According to PBE0, zinc-blende SiGe (pressure: 1.5 GPa) has a calculated energy band gap of 1.8 eV. When Si0.5Ge0.5 (alloy, amorphous) is measured, the optical gap is 1.45 eV (film, hydrogenated a-Si,Ge:H, about 50 at.% Ge, glow discharge, Tauc plot). According to PBEsol, HfZrTi2N4 (space group I-4m2, tetragonal) (remark: without LO-TO splitting) has a top zone-centre optical mode of 578 1/cm. According to PBEsol, Cu3Au-type PtCu3 (remark: doubtful) has a N(E) within ~0.2 eV of EF of 0.463 states/eV per atom and an average Fermi velocity of 5.171 10⁵ m/s. According to LDA, rock-salt ScAs (space group Fm-3m) has a N(E) within ~0.2 eV of EF of 0.138 states/eV per atom. At the PBEsol level, hcp Mg (space group P63/mmc) (at 0.5 GPa) (remark: doubtful) shows a linear expansion coefficient α∥c at 300 K of 25.89 ppm/°C. When Mg (P63/mmc) at ambient pressure is measured, the linear thermal expansion coefficient is 26 10⁻⁶/K (along c, 293 K). At the LDA level, rock-salt ScP (space group Fm-3m) shows a volume of 18 Å3/atom. When it is measured, the volume is 18.74 Å³/atom (diffraction). According to PBEsol, B3 beryllium telluride has a hole effective mass mh* harmonically averaged over directions of 0.275 m_e. According to GLLB-SC, α-germanium monotelluride (space group R3m, rhombohedral) (biaxial ε∥ = -2%, (0001) plane) has a hole effective mass mh* harmonically averaged over directions of 0.205 m_e. Measurements on GeTe (R3m) find a hole mass of 0.3 m_e (2e+20 carriers per cm³, density-of-states). At the PBEsol level, indium(I) iodide (InI) (space group Cmcm, orthorhombic) shows a volume of 35 Å3/atom. In experiments on it, the volume is 37.35 Å³/atom (diffraction). At the r2SCAN level, AlCu (space group P4/nmm, tetragonal) shows a volume of 13 Å3/atom. In experiments on AlCu (C2/m), the volume is 14.03 Å³/atom (diffraction). According to PBE, alpha-NaFeO2-type potassium bismuth sulfide has a CBM effective mass of 0.25 m_e. At the PET-OMAD-S (machine-learned potential) level, MgCdS2 (space group P-4m2, tetragonal) (biaxial ε∥ = +1%, (001) plane) shows a strain energy of 0.664 meV atom⁻¹ and a half-trace of the in-plane stress tensor (compression negative) of 0.443 GPa. According to LDA, sodium (Na) (space group Im-3m, cubic) has an incompressibility of 9 GPa. Experiment gives it a bulk modulus of 6.3 GPa (299 K, direct isothermal compression). At the PBEsol level, cubic Laves phase LuAl2 shows a density of 6.733 g cm⁻³, a mean nearest-neighbor separation of 2.869 angstrom, a unit cell dimension a of 7.673 angstrom and an average of the 6 shortest interatomic distances from the Al site of 2.713 angstrom. When it is measured, the density is 6.552 g/cm³ (X-ray density) and a = 7.743 Å (X-ray diffraction). According to HSE06@PBE, vacancy-ordered double perovskite cesium hexaiodotellurate (biaxial ε∥ = +0.8%, (001) plane) has a calculated energy band gap of 1.7 eV. In experiments on unstrained Cs2TeI6 (Fm-3m), the optical gap is 1.59 eV (UV-vis reflectance). According to PBEsol, hexagonal nickel(II) telluride has a density of 8.742 g cm⁻³, a mean nearest-neighbor separation of 2.612 angstrom, a unit cell dimension a of 3.971 angstrom, a unit-cell edge length c of 5.182 angstrom and an average of the 6 shortest interatomic distances from the Ni site of 2.619 angstrom. Measurements on it find a density of 8.08 g/cm³ (NiAs type, powder, pycnometry) and a = 3.965 Å (NiAs type, X-ray powder diffraction).